First-principles data

compound, space group, system, method, result, observed
tetragonal CSi₇, "P4̄m2, tetragonal", -, r2SCAN, "C33 199.7 GPa; C44 92.81 GPa; Voigt-Reuss-Hill Poisson ratio ν_VRH 0.215; theoretical Vickers hardness (H_v, empirical model) 11.79 GPa; longitudinal acoustic velocity (polycrystalline average) 9.291 km/s; isotropic aggregate V_S 5.595 km/s", -
tetragonal Li₅ClBr₄, "I4/mmm, tetragonal", -, PBEsol+D3, C33 67.30 GPa; C44 22.82 GPa; Voigt-Reuss-Hill Poisson ratio ν_VRH 0.206; longitudinal acoustic velocity (polycrystalline average) 4.331 km/s; isotropic aggregate V_S 2.636 km/s; Debye temperature Θ_D from the average sound velocity 325.3 K, -
wurtzite MgO, P63mc, on the lattice of ZnO, PBEsol, C33 175.4 GPa; C44 48.90 GPa; Voigt-Reuss-Hill Poisson ratio ν_VRH 0.326; longitudinal acoustic velocity (polycrystalline average) 8.198 km/s; isotropic aggregate V_S 4.168 km/s; Debye temperature Θ_D from the average sound velocity 609.8 K, "unstrained MgO (Fm-3m): Poisson's ratio 0.18 (295 K, Voigt-Reuss-Hill average of measured elastic constants); unstrained MgO (periclase, Fm-3m): longitudinal speed of sound 9.68 km/s (298 K, isotropic average from elastic moduli), Debye temperature 946 K (single crystal); unstrained MgO (rock salt, Fm-3m): transverse speed of sound 6.014 km/s (300 K, Hill average of single-crystal constants, ultrasonic pulse)"
trigonal ScCu₂AlO₄, "P3̄m1, trigonal", -, r2SCAN, C33 487.4 GPa; C44 28.99 GPa; Voigt-Reuss-Hill Poisson ratio ν_VRH 0.336; longitudinal acoustic velocity (polycrystalline average) 7.111 km/s; isotropic aggregate V_S 3.537 km/s; Debye temperature Θ_D from the average sound velocity 526.4 K, -
rhombohedral C, "R3̄, rhombohedral", -, PBEsol, "C33 926.3 GPa; C44 478.9 GPa; Voigt-Reuss-Hill Poisson ratio ν_VRH 0.049; theoretical Vickers hardness (H_v, empirical model) 75.36 GPa; longitudinal acoustic velocity (polycrystalline average) 17.11 km/s; isotropic aggregate V_S 11.79 km/s", "C (diamond, Fd-3m): Poisson's ratio 0.068 (from Voigt-averaged single-crystal constants), Knoop hardness 7000 kgf/mm² (natural), longitudinal speed of sound 18.2 km/s (298 K), transverse speed of sound 12.3 km/s (derived from measured elastic constants)"
wurtzite GaN, -, -, LDA, "C33 410.8 GPa; C44 96.32 GPa; Voigt-Reuss-Hill Poisson ratio ν_VRH 0.265; theoretical Vickers hardness (H_v, empirical model) 17.10 GPa; longitudinal acoustic velocity (polycrystalline average) 7.512 km/s; isotropic aggregate V_S 4.251 km/s", "C33 398 GPa (wurtzite, single crystal, bulk), C44 105 GPa (single crystal, 300 K), Poisson's ratio 0.23 (wurtzite), microindentation hardness 10.2 GPa (wurtzite), longitudinal speed of sound 7.799 km/s (single crystal, average of measured single-crystal elastic constants), transverse speed of sound 4.444 km/s (single crystal, average of measured single-crystal elastic constants)"
hexagonal Li₃As, "P6₃/mmc, hexagonal", -, PBEsol, C33 90.36 GPa; C44 22.80 GPa; Voigt-Reuss-Hill Poisson ratio ν_VRH 0.159; longitudinal acoustic velocity (polycrystalline average) 5.655 km/s; isotropic aggregate V_S 3.600 km/s; Debye temperature Θ_D from the average sound velocity 467.7 K, -
tetragonal Sc₂GaN₃, "I4/mmm, tetragonal", -, PBEsol, C33 366.4 GPa; C44 155.3 GPa; Voigt-Reuss-Hill Poisson ratio ν_VRH 0.220; longitudinal acoustic velocity (polycrystalline average) 8.792 km/s; isotropic aggregate V_S 5.267 km/s; Debye temperature Θ_D from the average sound velocity 787.1 K, -